Q: What does PBE give for tetragonal LaYSc2O6 (P4/mmm)?
A: The mean atomic volume is 13.2 Å³ per atom.

Q: What does PET-OMat-S (machine-learned potential) give for rhombohedral MnNiC2O6 (R-3)?
A: The G_H is 53.33 GPa, the VRH Young's modulus is 137.7 GPa, the C11 is 226.8 GPa, the C12 is 80.48 GPa, the C13 is 69.38 GPa and the C33 is 131.7 GPa.

Task: estimate the PET-OMAD-S (machine-learned potential) result for orthorhombic NbTi3Si2Ge2 (Pmm2).
Answer: mean atomic volume 15.3 Å³ per atom

Q: What does PBE give for rhombohedral TiIn (R-3m)?
A: The DOS within ~0.2 eV of E_F is 1.134 states/eV per atom and the ⟨v_F⟩ is 2.599 10⁵ m/s.

Task: estimate the optB88-vdW result for WS3 (Imma) (+2% biaxial strain in the (010) plane, other dimensions held).
Answer: DOS within ~0.2 eV of E_F 0.570 states/eV per atom

Q: What does PBE give for a sheet of BN?
A: The electron affinity (EA) is 1.13 eV.

Q: What does PBE0 give for trigonal ordered In0.5Ga0.5N (P3m1)?
A: The calculated minimum direct energy gap is 2.149 eV.
When In0.5Ga0.5N (alloy, wurtzite, P63mc) is measured, the band gap is 1.75 eV (film, 295 K, optical absorption).

Q: What does LAK give for rhombohedral ordered Si0.5Ge0.4Sn0.1 (R3m) (under an applied pressure of 2 GPa)?
A: The mean atomic volume is 22.7 Å³ per atom.

Task: estimate the PET-OMat-S (machine-learned potential) result for orthorhombic Co3Ni3Cu2 (Pmm2).
Answer: mean atomic volume 11.1 Å³ per atom

Task: estimate the WC result for Co2ZrSi2 (I4/mmm).
Answer: DOS within ~0.2 eV of E_F 0.505 states/eV per atom

Task: estimate the LDA result for cubic LiMgAuSn (F-43m).
Answer: DOS within ~0.2 eV of E_F 0.178 states/eV per atom and ⟨v_F⟩ 8.112 10⁵ m/s

Task: estimate the PBEsol result for Li2Ag3In3 (Cm) (+1.5% biaxial strain in the (001) plane) (remark: doubtful: the k-mesh, or the interpolation on it, may be too coarse).
Answer: DOS within ~0.2 eV of E_F 0.309 states/eV per atom

Task: estimate the GFN1-xTB (tight binding) result for rhombohedral GeSi6 (R3m).
Answer: calculated electronic band gap 0.45 eV

Q: What does HSE06@PBE give for trigonal Na2ZrWCl6 (P-3m1)?
A: The calculated electronic band gap is 0.80 eV.

Q: What does PBE give for orthorhombic NiAuSn8 (C222)?
A: The maximum distance from Au to its first-shell neighbors is 2.950 Å.

Task: estimate the PBE result for monoclinic TaNbO5 (Pm) (under uniaxial strain of +1.5% in the [001] direction).
Answer: maximum distance from O to its first-shell neighbors 2.193 Å and mean lateral strain ε_lat -0.644 %